First-principles data

TPSS gives Cs₂HfBr₃I₃ in #160 a computed E_gap of 2.6 eV.

r2SCANh gives ZnCr2O4 in Fd-3m (+2.4% biaxial strain in the (001) plane, other dimensions held) (remark: not the ground state) a computed E_gap of 3.6 eV.

PBE0 predicts that Al4PAs3 in R3m has a computed Eg (direct) of 3.559 eV.

DFT-PBE predicts that BiInO₃ in #62 ((001)-plane biaxial strain: +2%) has a unit-cell parameter a of 6.218 Å, a lattice parameter b of 8.383 Å, a length of lattice vector c of 5.576 Å, a mass density of 8.498 g cm⁻³, a mean nearest-neighbour distance of 2.217 Å and a shortest Bi–neighbor distance in the first coordination shell of 2.208 Å. In experiments on BiInO3 (Pnma), a = 5.955, b = 8.386, c = 5.602 Å (diffraction, on the paper's own axes).

EAM (force field) gives FeCo₂Au₄ in #166 an elastic modulus C44 of 38.92 GPa.

DFT-r2SCAN predicts that Li₄Fe₃NiO₈ in #166 (remark: doubtful) has a density of states within about 0.4 eV of the Fermi energy of 0.247 states/eV per atom and a spin polarization P close to the Fermi level of 98.89 %.

DFT-PBEsol gives Pt₇Rh in #38 (lattice parameters set to Ru₇Rh values) a mean nearest-neighbour distance of 2.617 Å and an average distance from the Pt site to its 12 nearest neighbors of 2.664 Å.

SevenNet-0 (machine-learned potential) gives HfZr₂TiO₈ in #115 a volume of 11 Å³ per atom.

HSE06@PBE predicts that delta-HAlO₂ in #31 (P = 5 GPa) has a computed E_gap of 7.9 eV.

MACE-MPA-0 (machine-learned potential) predicts that ScPb2SbO6 in P4/mmm (remark: without LO-TO splitting) has a highest optical phonon frequency at Γ of 735 cm-1.

PW91 predicts that Ca₂AgInO₄ in #123 has a formation energy from the elements of -1.7 eV per atom.

DFT-PBEsol predicts that LiAsF₆ in #148 (uniaxial strain ∥ [112̄0]: -3%) (remark: doubtful) has a volume of 12 Å³ per atom.

DFT (LDA) predicts that SbVP₂Br₂ in #187 has a density of states within about 0.2 eV of the Fermi energy of 0.574 states/eV per atom.

DFT-PBE predicts that LuSiGeNbO₈ in #119 (P = 2 GPa) has a volume change of -1.028 %.

HSE06@PBE gives CdMgBr₂I₂ in #25 a computed E_gap of 3.2 eV.

PBEsol0 gives In2Ga4ScAlSe12 in P1 (+1.5% biaxial strain in the (010) plane, other dimensions held) a computed Eg (direct) of 1.931 eV.

DFT-PBE predicts that ordered AlAs₀.₅P₀.₅ in #160 ((112̄0)-plane biaxial strain: +0.5%) has a computed E_gap of 1.4 eV.

DFT-PBE gives CaSi2 in I4/mmm (remark: doubtful: it includes the strain energy of another functional's geometry) an energy per atom referenced to form 1 in space group R3̄m of 206.6 meV per atom.

DFT-PBEsol gives NiH in P42/mmc a volume of 7 Å³ per atom.

revPBE+D3 predicts that hexagonal Rb₃Sb (uniaxial strain ∥ [11̄00]: -1.5%) has a volume of 51 Å³ per atom.

DFT-PBE gives Mg₂HfGeO₆ in #146 ((0001)-plane biaxial strain: +1.5%) a strain perpendicular to the (0001) plane of -0.961 %.

DFT-r2SCAN gives SnSi₄CGe₄ in #160 (remark: doubtful: it includes the strain energy of another functional's geometry) a formation energy from the elements of 0.3 eV per atom.

PET-MAD-S 1.6 (machine-learned potential) predicts that Sr2ZnN2 in I4/mmm (+2% biaxial strain in the (001) plane) has an elastic strain energy of 6.297 meV per atom and an average in-plane stress (σxx + σyy)/2 (tensile > 0) of 2.540 GPa.

PET-OMAD-S+D3(BJ) (machine-learned potential) predicts that LaGaSc2O6 in R3 (-3.6% biaxial strain in the (10-10) plane, other dimensions held) has an elastic strain energy of 34.52 meV per atom and an average in-plane stress (σxx + σyy)/2 (tensile > 0) of -13.62 GPa.